Within MACE-MPA-0 (machine-learned potential), Ag5PS4 (Cmc21) is found to have a V/N of 22.6 A^3/atom.
3R-gallium selenide was studied in PBE+D3(BJ), where its V/N equals 24.6 A^3/atom. Experiment gives GaSe (P63/mmc) a volume of 24.24 Å³/atom (diffraction).
Within MACE-MPA-0 (machine-learned potential), ordered Zr0.5Ti0.5Si2 (Amm2) (-3.6% equibiaxial strain in (100)) is found to have a V/N of 14.8 A^3/atom.
Within SevenNet-l3i5 (machine-learned potential), Li2TaNbO6 (R3) is found to have a V/N of 11.0 A^3/atom.
In3As2Sb (I-4m2) was studied in WC, where its V/N equals 30.6 A^3/atom.
Within LDA, TlSe-type thallium indium ditelluride is found to have a V/N of 30.1 A^3/atom. When it is measured, the volume is 32.38 Å³/atom (diffraction).
Ta3Ga2 (P4/mbm) was studied in GGA-PBE, where its V/N equals 16.8 A^3/atom.
Within rigid-ion Morse (force field), Ba3Ti2SnO9 (Cmmm) (+1% equibiaxial strain in (001)) is found to have a V/N of 13.4 A^3/atom.
Cs2PbSnBr6 (P4/m) was studied in RPBE, where its V/N equals 42.5 A^3/atom.
Within PBE+D3, ZnSiN2 (zinc silicon nitride) (P3m1) is found to have a V/N of 10.6 A^3/atom.
Within r²SCAN, wurtzite InAs (P63mc) is found to have a V/N of 28.5 A^3/atom. When InAs (F-43m) is measured, the volume is 27.79 Å³/atom (diffraction).
BiCoO2S (Pmm2) (at p = 1.5 GPa) was studied in rev-vdW-DF2, where its V/N equals 14.6 A^3/atom.
Within MS2, Cd5HgS3Te3 (P3m1) is found to have a V/N of 29.9 A^3/atom.
SrTiNi2Zn (Amm2) (+1% equibiaxial strain in (001)) was studied in r²SCAN, where its V/N equals 18.6 A^3/atom.
Within Stillinger-Weber (force field), ordered ZnS0.1Se0.8Te0.1 (Cm) is found to have a V/N of 23.1 A^3/atom.
SnPbGe2 (Pmm2) was studied in MACE-MPA-0 (machine-learned potential), where its V/N equals 30.5 A^3/atom.
Within optB86b-vdW, ordered Cs0.5Rb0.5 (P4/mmm) is found to have a V/N of 93.8 A^3/atom.
Within PET-MAD-S 1.6 (machine-learned potential), ZnS2 (zinc disulfide) (Pa-3) is found to have a V/N of 17.5 A^3/atom.
Within GGA-PBE, MoP (P-6m2) (-2.4% biaxial strain in the (0001) plane) is found to have a V/N of 14.0 A^3/atom. In the lab, unstrained MoP (P-6m2) shows a volume of 14.35 Å³/atom (diffraction).
Within RPBE, NaCl-type vanadium monoxide is found to have a V/N of 9.5 A^3/atom. When VO (Fm-3m) is measured, the volume is 8.74 Å³/atom (diffraction).
Within MACE-MPA-0 (machine-learned potential), Pb2HfTiO6 (Amm2) is found to have a V/N of 13.9 A^3/atom.
Within PET-OMat-S (machine-learned potential), Sn5Ge4Si (Cm) (+3% uniaxial strain along [010]) is found to have a V/N of 29.8 A^3/atom.
W2ZnAl (P4/mmm) was studied in SevenNet-l3i5 (machine-learned potential), where its V/N equals 15.2 A^3/atom.
Within SevenNet-l3i5 (machine-learned potential), Pt2TlS3 (P-3m1) (+1.5% equibiaxial strain in (0001)) is found to have a V/N of 23.5 A^3/atom.